SnZn₄S₃Se₂ [No. 160] was studied in DFT (PBE), where its calculated energy gap equals 0.4 eV.

Cs3RbCl4 [Cmmm] (Cmmm order with 33% unlike pairs) was studied in HSE06@PBE, where its calculated energy gap equals 6.2 eV.

Within r2SCAN+rVV10, W₂Ti₂S₃Se₅ [No. 156] is found to have a calculated energy gap of 0.0 eV.

HfSn₃O₈ [No. 3] (on the lattice of HfTi3O8) was studied in HSEsol, where its calculated energy gap equals 4.7 eV.

Cs₂CuInBr₆ [No. 139] (+1.5% biaxial strain in the (110) plane) was studied in DFT (PBE), where its calculated energy gap equals 0.7 eV.

Within r2SCAN meta-GGA, NaSr₂SiI [No. 99] (+6.75% shear strain between [100] and [001]) (remark: doubtful: the gap is so narrow that the bands may be crossed or inverted) is found to have a calculated energy gap of 0.1 eV.

MgZnAl₄O₈ [No. 216] was studied in HSE06@PBE, where its calculated energy gap equals 6.4 eV.

CaMgSc₄Se₈ [No. 216] was studied in DFT (PBEsol), where its calculated energy gap equals 1.4 eV.

luzonite-type In₀.₇₅Ga₀.₂₅As [No. 215] was studied in DFT-LDA, where its calculated energy gap equals 0.0 eV. In the lab, In0.75Ga0.25As (alloy, F-43m) shows a band gap of 0.57 eV (13 K, photoluminescence).

Within HSE06@PBE, hexagonal gallium(III) nitride (-0.5% biaxial strain in the (0001) plane) is found to have a calculated energy gap of 3.2 eV. In experiments on unstrained GaN (P63mc), the band gap is 3.39 eV (bulk).

Within DFT (PBEsol), a nanosheet of tungsten diselenide (WSe₂) (+4% biaxial strain in its plane) is found to have a calculated energy gap of 1.2 eV.

Within rev-vdW-DF2, ReSTe [No. 160] (+2% biaxial strain in the (0001) plane, other dimensions held) is found to have a calculated energy gap of 0.0 eV.

CrVO4-type PVO₄ (spins alternating (001) planes) was studied in DFT-LDA, where its calculated energy gap equals 0.0 eV.

Within r2SCAN meta-GGA, HfNbN2 [Ama2] is found to have a calculated energy gap of 0.0 eV.

α-lithium aluminum oxide (-1.2% biaxial strain in the (0001) plane) was studied in r2SCAN meta-GGA, where its calculated energy gap equals 7.7 eV.

Within DFT (PBE), marcasite-type RuAs2 [Pnnm] is found to have a calculated energy gap of 0.5 eV. In the lab, it shows a band gap of 0.69 eV (powder, temperature-dependent resistivity).

Hg7Se2Te5 [R3m] was studied in HSE06 hybrid DFT, where its calculated energy gap equals 0.0 eV.

TiIrPd₂Si₄ [No. 6] (+1% biaxial strain in the (001) plane) was studied in r2SCAN meta-GGA, where its calculated energy gap equals 0.0 eV.

In₄Al₂N₄AsP [No. 8] (+3% uniaxial strain along [010]) was studied in r2SCAN meta-GGA, where its calculated energy gap equals 0.0 eV.

Within GW (G0W0@PBEsol), cubic BaTiO3 [Pm-3m] (+1% uniaxial strain along [110]) is found to have a calculated energy gap of 3.1 eV. As measured, unstrained BaTiO3 (Pm-3m) has a band gap of 3.41 eV (thermal gap from high-temperature equilibrium conductivity (above 600 C), conductivity minimum vs PO2).

Within GW (G0W0@LDA), monoclinic indium monoselenide [No. 12] is found to have a calculated energy gap of 1.5 eV. In experiments on InSe (R3m), the band gap is 1.26 eV (300 K, Photoluminescence).

Within PBE0@PBE, ordered Sn₀.₅Si₀.₅O₂ [No. 5] (at 1.5 GPa) is found to have a calculated energy gap of 5.4 eV.

Within r2SCAN+D3(BJ), PtTe [No. 166] (-2.4% biaxial strain in the (10-10) plane) is found to have a calculated energy gap of 0.0 eV. Experiment gives unstrained PtTe (R-3m) a band gap of 0 eV (a metal, no gap).

Within HSEsol, Hg2SeTe [P3m1] (on the lattice of Cd2SeTe) is found to have a calculated energy gap of 0.0 eV.